First-principles data

1. ordered Zr₀.₅Ti₀.₅O₂ in Cm, uniaxial [010] strain of -1.6%: LDA strain energy E_s 1.795 meV/atom, longitudinal stress in uniaxial tension (+) or compression (−) -2.744 GPa
2. Zr₂TiTaSi₈ in P2: PBE (remark: doubtful: it includes the strain energy of another functional's geometry) heat of formation -0.53 eV per atom
3. zinc-blende ZnSe in F-43m: HSE06@PBE calculated lowest direct bandgap 2.524 eV [experiment: band gap = 2.71 eV (298 K)]
4. stannite-type Cu₂CdSiTe₄, uniaxial [110] strain of +2.4%: PBEsol (remark: doubtful) avg. transverse strain ε_T -0.647 %
5. Be₂AsI in P3m1: r²SCAN+D3(BJ) calculated lowest direct bandgap 2.513 eV
6. NbFe₆Ge₆ in P6/mmm: PBEsol electronic density of states near the Fermi level (within about 0.4 eV) 0.919 states/eV per atom, spin polarization near the Fermi level -25.08 %, largest single-site spin moment (m_max) 1.909 μ_B [experiment: ordered moment = 2.05 μB (for Fe, 2 K, powder neutron diffraction)]
7. TaNbO5 in Pm: LDA (remark: doubtful) lattice parameter b 3.807 Å, mean NN distance 1.892 Å, distance from oxygen to the closest atom in its first coordination shell 1.837 Å
8. HfSi6C7 in R3m: PBEsol density ρ 4.628 g/cm3, mean NN distance 1.907 Å, length of lattice vector a 3.131 Å, unit cell dimension c 54.65 Å, mean bond length between the Hf site and its 4 nearest neighbours 2.097 Å
9. ordered CdSe₀.₂Te₀.₈ in R3m: PBE conduction-band effective mass 0.04 m₀
10. Tl3ClBr2 in P-6m2, +1.12% shear strain between [0001] and [1-100]: PBEsol strain energy E_s 0.171 meV/atom, stress in shear 0.146 GPa
11. Mg2Sn3O8 in P63mc: r²SCAN+rVV10 reciprocal of the direction-averaged inverse hole effective mass 3.161 m₀
12. SbVS₄ in P6̄m2: r2SCAN electronic density of states near the Fermi level (within about 0.2 eV) 0.299 states/eV per atom, spin polarization near the Fermi level 19.16 %, largest single-site spin moment (m_max) 1.085 μ_B
13. TaReS₃Se in P3m1: LDA electronic density of states near the Fermi level (within about 0.2 eV) 0.734 states/eV per atom
14. CaF2-type NiSi₂, +2% biaxial strain in (001), no Poisson relaxation: PBE calculated E_g 0.00 eV
15. Cs₂AgInI₆ in P4/mmm: PBEsol density ρ 5.146 g/cm3, mean NN distance 3.133 Å, length of lattice vector a 5.853 Å, unit cell dimension c 11.77 Å, mean bond length between the Ag site and its 6 nearest neighbours 2.946 Å
16. ordered In₀.₇₅Ga₀.₂₅N in P3m1, uniaxial [0001] strain of -0.8%: GFN1-xTB (tight binding) V/N 16.1 A^3/atom